According to r2SCAN+U, cubic lithium vanadium oxide (LiV2O4) [Fd-3m, no. 227] has a largest atomic moment of 1.20 μB, a magnetisation of 0.50 T, a size of the spin polarisation at Fermi level of 100 % and a lead of parallel spins over the best other order of 11 meV per magnetic atom.

At the r2SCAN+U level, monoclinic manganese palladium fluoride (MnPd2F6) [P2_1, no. 4] shows a largest atomic moment of 4.20 μB, a magnetisation of 0.00 T and a lead of parallel spins over the best other order of -69 meV per magnetic atom.

According to r²SCAN, hexagonal Ba5Sb3As [P6_3/mcm, no. 193] has a largest atomic moment of 0.24 μB, a magnetisation of 0.04 T, a size of the spin polarisation at Fermi level of 17 % and a lead of parallel spins over the best other order of 7 meV per magnetic atom.

According to r²SCAN, trigonal lanthanum titanium osmium oxide (LaTiOsO6) [P312, no. 149] has a largest atomic moment of 1.38 μB, a magnetisation of 0.00 T and a lead of parallel spins over the best other order of -7 meV per magnetic atom.

At the r²SCAN level, HgCr2Se4 [Fd-3m] shows a largest atomic moment of 2.95 μB and a magnetisation of 0.44 T. Experiment gives it an ordered moment of 3 μB (for Cr, 2 K, saturation magnetization per Cr ion) and a net moment of 0.857 μB/atom (give or take 0.1, at 2 K, by magnetometry, on a single crystal).

According to GGA-PBE, monoclinic cobalt rhodium telluride (CoRh2Te4) [C2/m, no. 12] has a largest atomic moment of 1.09 μB, a magnetisation of 0.10 T, a size of the spin polarisation at Fermi level of 26 % and a lead of parallel spins over the best other order of 0.0 meV per magnetic atom.

At the r²SCAN level, CaLa3Ni4O12 [Im-3] shows a largest atomic moment of 0.81 μB, a magnetisation of 0.16 T, a size of the spin polarisation at Fermi level of 100 % and a lead of parallel spins over the best other order of 65 meV per magnetic atom.

At the r²SCAN level, rhombohedral iron zirconium fluoride (FeZrF6) [R-3, no. 148] shows a largest atomic moment of 3.45 μB and a magnetisation of 0.00 T.

According to r2SCAN+rVV10, orthorhombic Ca5Sb3 (remark: the magnetic order is undecided) has a largest atomic moment of 0.08 μB, a magnetisation of 0.05 T and a lead of parallel spins over the best other order of 69 meV per magnetic atom.

According to r²SCAN, tetragonal vanadium dihydride [I4/mmm, no. 139] has a largest atomic moment of 1.31 μB, a magnetisation of 0.00 T, a size of the spin polarisation at Fermi level of 0.0 % and a lead of parallel spins over the best other order of -139 meV per magnetic atom.

According to r2SCAN+U, orthorhombic VClF [Pmma, no. 51] has a largest atomic moment of 2.12 μB and a lead of parallel spins over the best other order of -123.9 meV per magnetic atom.

According to r²SCAN, rhombohedral sodium thiochromite [R3m, no. 160] (remark: the magnetic order is undecided) has a largest atomic moment of 2.81 μB, a magnetisation of 0.48 T and a lead of parallel spins over the best other order of -0.2 meV per magnetic atom. In the lab, NaCrS2 (R-3m) shows an ordered moment of 2.48 μB (for Cr, powder neutron diffraction).

According to r²SCAN, hexagonal titanium tin boride (Ti2SnB) [P-6m2, no. 187] (remark: the magnetic order is undecided) has a largest atomic moment of 0.22 μB, a magnetisation of 0.10 T, a size of the spin polarisation at Fermi level of 34 % and a lead of parallel spins over the best other order of 3 meV per magnetic atom.

At the r²SCAN level, hexagonal uranium palladium arsenide (UPdAs) [P6_3/mmc, no. 194] shows a largest atomic moment of 2.63 μB, a magnetisation of 0.56 T, a size of the spin polarisation at Fermi level of 99 % and a lead of parallel spins over the best other order of 31 meV per magnetic atom.

At the r2SCAN+U level, LiFe5O8 [Imma] shows a largest atomic moment of 3.94 μB, a magnetisation of 0.40 T and a lead of parallel spins over the best other order of -235 meV per magnetic atom. As measured, LiFe5O8 (P4332) has a saturation magnetisation of 0.39 T (saturation).

At the r2SCAN+U level, orthorhombic bismuth manganese trioxide shows a largest atomic moment of 3.41 μB, a magnetisation of 0.77 T and a lead of parallel spins over the best other order of 12 meV per magnetic atom. Experimentally, BiMnO3 (monoclinic perovskite, C2) has an ordered moment of 3.2 μB (for Mn, 20 K, neutron powder diffraction). Experimentally, BiMnO3 (monoclinic perovskite, C2/c) has a saturation moment per atom of 0.72 μB.